r2SCANh gives Na2 O2 Sr1 (space group Fdd2, orthorhombic) a V/N of 16.9 Å³/atom. r2SCANh predicts that ordered AgTe0.5S1.5 (space group Cc, monoclinic) has a V/N of 23.7 Å³/atom. In the lab, AgTe0.5S1.5 (Cc) shows a volume of 22.90 Å³/atom (diffraction). DFT (r2SCAN) predicts that LiBF4 (space group P31) has a V/N of 14.9 Å³/atom. As measured, LiBF4 (P3121) has a volume of 12.67 Å³/atom (200 K, diffraction). r2SCAN+U predicts that antifluorite K2O (space group Fm-3m) has a V/N of 21.5 Å³/atom. Measurements on it find a volume of 22.22 Å³/atom (diffraction). DFT (r2SCAN) gives Cd3 K1 Li1 O4 (space group Cm, monoclinic) a V/N of 15.0 Å³/atom. r2SCAN+rVV10 predicts that Cr1 O6 Sb1 Sr2 (space group Fm-3m, cubic) has a V/N of 12.1 Å³/atom. DFT (r2SCAN) gives Ca1 Hg1 O2 (space group R-3m, rhombohedral) a V/N of 17.2 Å³/atom. DFT (r2SCAN) predicts that thallium trichloride (space group C2/c, monoclinic) has a V/N of 33.2 Å³/atom. PBE0 gives double perovskite Cs2KInF6 a V/N of 20.4 Å³/atom. DFT (r2SCAN) gives Li7Sc3Zr3S13 (space group P3m1) a V/N of 18.3 Å³/atom. r2SCAN+rVV10 gives high-temperature tetragonal niobyl phosphate a V/N of 12.0 Å³/atom. When NbO(PO4) (P4/n) is measured, the volume is 11.97 Å³/atom (298 K, diffraction). r2SCAN+rVV10 predicts that Cl4 Hg1 Rb2 (space group Ama2, orthorhombic) has a V/N of 31.8 Å³/atom. DFT-PBE predicts that K2 P2 Si1 (space group Ibam, orthorhombic) has a V/N of 27.7 Å³/atom. DFT (r2SCAN) predicts that B2 Nd1 Pb1 Rh6 (space group Fm-3m, cubic) has a V/N of 14.8 Å³/atom. DFT (r2SCAN) gives cesium tetrafluoroargentate(III) (space group C2/m, monoclinic) a V/N of 22.3 Å³/atom. r2SCAN+rVV10 gives SmCuS2 (space group P21/c) a V/N of 19.1 Å³/atom. When it is measured, the volume is 19.29 Å³/atom (diffraction). r2SCAN+rVV10 gives Cl1 N3 S1 Zr3 (space group R-3m, rhombohedral) a V/N of 15.5 Å³/atom. r2SCAN+U gives F2 Mn1 O2 Ti1 (space group I41md, tetragonal) a V/N of 11.6 Å³/atom. DFT (r2SCAN) predicts that CsNaMgI4 (space group I222) has a V/N of 47.8 Å³/atom. r2SCAN+rVV10 gives MgSb2O4 (space group I4/mmm) a V/N of 14.0 Å³/atom. DFT (r2SCAN) gives Ge6 La2 Ni1 Pt1 (space group P4mm, tetragonal) a V/N of 19.6 Å³/atom. DFT (r2SCAN) gives Ru2 Ta3 Y1 (space group P4/mmm, tetragonal) a V/N of 17.7 Å³/atom. DFT (r2SCAN) gives hexagonal nickel(II) selenide a V/N of 16.1 Å³/atom. Experimentally, it has a volume of 15.55 Å³/atom (diffraction). DFT-PBEsol predicts that Co1 Ir1 Os1 (space group P3m1, trigonal) has a V/N of 13.0 Å³/atom. DFT (r2SCAN) gives Cu2GaAlTe4 (space group I-4) a V/N of 27.4 Å³/atom. DFT-PBE gives Ni1 Se1 Sn1 (space group Pca21, orthorhombic) a V/N of 19.0 Å³/atom. r2SCAN+U gives Ag3V2F14 (space group R-3) a V/N of 16.3 Å³/atom. DFT-PBE predicts that Ho3 Nb1 O7 (space group Cm, monoclinic) has a V/N of 13.4 Å³/atom. DFT (r2SCAN) gives Cd1 Ru1 Sn4 (space group I4/mcm, tetragonal) a V/N of 22.3 Å³/atom. r2SCAN+U predicts that FeSbO3 (space group R3m) has a V/N of 13.2 Å³/atom. DFT-PBE gives Sr2Mn2NiSb4 (space group P4mm) a V/N of 24.9 Å³/atom. DFT-PBE predicts that B2 Rh3 U1 (space group P6/mmm, hexagonal) has a V/N of 13.2 Å³/atom.